DFT results

GeC₂Si₅ in Amm2, orthorhombic, neutral hydrogen interstitial defect (Hᵢ), cell size N_atoms = 32 by optB86b-vdW -> density of electronic states g(E) within roughly 0.4 eV on either side of the Fermi level 0.189 states/eV per atom
La2PtAu in Amm2, (010) surface, 5.9 Å film by PBEsol -> workfunction 3.27 eV
SrTaNO2 in Pmc21, (010) surface, 11.5 Å film by PBEsol -> ionisation energy 5.53 eV
Ge2SbGaSe5 in P3m1 by LDA (remark: doubtful: it includes the strain energy of another functional's geometry) -> enthalpy of formation -0.25 eV per atom
rhombohedral graphite (C) in R-3m, sheet, 4 layers by LDA (remark: doubtful) -> workfunction 4.58 eV [lab value: C (graphene monolayer, P63/mmc): work function = 4.4 eV (monolayer, UPS)]
tetragonal PdO in P42/mmc, neutral O interstitial, 32-atom cell by PBE (remark: doubtful: the moment doesn't fit the electron count, so bands are partly filled on this k-mesh) -> total spin moment ms of the cell 0.626 μ_B, largest single-site spin moment (m_max) 0.103 μ_B
Co₂₁Fe₂B₆ in Fm3̄m, cubic by PBE -> a-axis length 10.41 Å
(112̄0) TaTiC₂ surface in R3̄m, rhombohedral, 6.2-Å-thick slab by PET-OMat-S (machine-learned potential) -> specific surface energy 3.25 J/m2